Calculations on the orthorhombic zinc monoantimonide(001) surface (4.0 Å film) with DFT-PBEsol yield a conduction band minimum below the vacuum level of 3.68 eV.

With DFT (LDA), we obtain for a neutral As-on-P antisite (site 3 of 3) in In₄Ga₂P₃As₃ in #1 (24-atom cell, from the pure elements) (remark: doubtful: it includes the strain energy of another functional's geometry) a formation enthalpy of -0.10 eV.

With DFT (LDA), we obtain for Cd₄HgS₅ in #160 (remark: doubtful: the gap is so narrow that the bands may be inverted) an electron effective mass of 0.04 m_e.

Calculations on a neutral Ge monovacancy (site 2 of 2) in GeSi₂N₄ in #6 (28-atom cell) with revPBE+D3(BJ) yield a calculated widest DOS gap near the Fermi level EF of 3.036 eV and a calculated highest occupied to lowest unoccupied eigenvalue gap of 0.000 eV.

With DFT-r2SCAN, we obtain for a Nb atom occupying a Ta lattice site (site 1 of 3) in TaVN₂ in #174 (11.1% Nb) a D(E) averaged from about 0.4 eV below to about 0.4 eV above EF of 0.216 states/eV per atom.

Calculations on the ZnHgSTe(112̄0) surface in #156 (8.6 Å film) with HSE06+D3(BJ) yield a calculated Eg^dir of 2.016 eV.

With SevenNet-l3i5 (machine-learned potential), we obtain for a P atom occupying a Te lattice site in Ti₂CTe₂ in #139 (1 in 10) (remark: doubtful: it includes the strain energy of another functional's geometry) an energy of substitution of 1.11 eV.

With DFT-PBE, we obtain for Fe₂SeTe in #187 a lowest Γ-point phonon frequency excluding acoustic modes (imaginary reported as negative) of 100.2 cm^-1.

With DFT-PBEsol, we obtain for the MoAl₁₂(001) surface in #204 (11.3 Å film) a specific surface energy of 1.35 J/m2.

Calculations on GeSiO₄ in #20 with DFT-r2SCAN yield an average volume per atom of 15.3 Å^3/atom.

Calculations on a neutral Si monovacancy in beta-silicon nitride (28-atom cell) with DFT (LDA) yield an average nearest-neighbor outward relaxation at the defect site of 0.124 Å and a max. displacement of host atoms of 0.177 Å.

With DFT-r2SCAN, we obtain for a Zn atom occupying a Cr lattice site in chromia in #167 (1 in 16) a total magnetization of the cell of 2 μ_B and a largest on-site spin moment of 2.804 μ_B.

With RPBE, we obtain for the rutile ruthenium dioxide(001) surface (7.7 Å film) (remark: doubtful: it includes the strain energy of another functional's geometry) a specific surface energy of 1.45 J/m2.

Calculations on the (100) surface of TaNbSe8 in P422 (5.9 Å film) with DFT-PBE yield a work function Φ of 4.44 eV.

Calculations on the FeCoB(010) surface in #46 (7.5 Å film) with DFT-PBE yield a D(E) averaged from about 0.2 eV below to about 0.2 eV above EF of 0.818 states/eV per atom, a spin polarization near the Fermi level of -44.64 % and a largest on-site spin moment of 2.784 μ_B.

Calculations on the PdAg₃(100) surface in #139 (10.3 Å film) with DFT-PBE yield a D(E) averaged from about 0.2 eV below to about 0.2 eV above EF of 0.289 states/eV per atom.

Calculations on a sheet of TaW3S8 in Cm (2 layers) with PBE+D3(BJ) yield a work function Φ of 5.72 eV.

Calculations on the CdSnSb₂(112̄0) surface in #160 (7.1 Å film) with DFT-PBE yield a mean NN distance of 2.828 Å, a height difference between the highest and lowest nuclei in the film of 5.423 Å and a shortest interatomic distance of 2.790 Å.

Calculations on Cd substituting for Al (next to 8 Al, 3 Mo and 1 Ti) in TiMoAl6 in C2/m (1 in 18) with MS2 (remark: doubtful: it includes the strain energy of another functional's geometry) yield an energy of substitution of 0.90 eV.

Calculations on a neutral P-on-Ga antisite in GaAlPSb in #156 (36-atom cell, from the pure elements) with DFT-PBE (remark: doubtful: it includes the strain energy of another functional's geometry) yield a formation enthalpy of 2.00 eV.

Calculations on the LiAg(101̄0) surface in #194 (7.6 Å film) with PW91 yield a specific surface energy of 0.77 J/m2.

Calculations on a nanosheet of WMoS₃Te with HSE06@PBE yield a calculated bandgap of 2.14 eV.

With DFT-PBEsol, we obtain for a neutral S monovacancy in a sheet of WSSe (36-atom cell) a thickness d from the bottommost to the topmost atom of 3.362 Å, an average nearest-neighbor outward relaxation at the defect site of -0.025 Å and a max. displacement of host atoms of 0.095 Å.

Calculations on the Cd₃SeTe₂(010) surface in #44 (20.6 Å film) with DFT-PBEsol yield a calculated Eg^dir of 0.779 eV.

In the lab, MgAg (Pm-3m) shows a bulk modulus of 68.6 GPa (beta', single crystal, 77 K, from single-crystal elastic constants). With SevenNet-l3i5 (machine-learned potential), we obtain for B2 MgAg a K0 of 63 GPa.

With DFT-PBEsol, we obtain for the PbCdSeTe(112̄0) surface in #160 (4.3 Å film) a mean NN distance of 2.685 Å, a height difference between the highest and lowest nuclei in the film of 2.675 Å and a shortest interatomic distance of 2.599 Å.

In experiments on bulk AlP (zincblende, F-43m), the band gap is 2.45 eV (298 K, indirect). With DFT-PBE, we obtain for the (110) surface of zinc-blende AlP in F-43m (9.7 Å film) a calculated bandgap of 1.05 eV.

Calculations on neutral Li at an interstitial site in GeSi₇ in #38 (32-atom cell) with DFT-PBEsol yield a max. displacement of host atoms of 0.091 Å.

With MACE-MPA-0 (machine-learned potential), we obtain for a neutral As interstitial in Al₄Sb₃As in #215 (32-atom cell, from the pure elements) a formation enthalpy of 1.90 eV.

Calculations on Zn2GeSiN4 in Pc with PET-OMat-S (machine-learned potential) yield a K0 of 176 GPa.

As measured, TiSi2 (Fddd) has a = 4.8, b = 8.27, c = 8.55 Å (quoted from Rosenkranz and Frommeyer, on the paper's own axes) and a density of 4.04 g/cm³ (C54). With DFT-PBE, we obtain for C54 TiSi2 in Fddd a cell parameter a of 4.803 Å, a length of lattice vector b of 8.263 Å, a lattice constant c of 8.567 Å, a theoretical density of 4.064 g cm⁻³, a mean NN distance of 2.542 Å and a shortest interatomic distance of 2.534 Å.

With PET-OMat-S (machine-learned potential), we obtain for a C atom occupying a P lattice site in pyrite-type silicon diphosphide in #205 (1 in 16) an energy of substitution of 1.88 eV.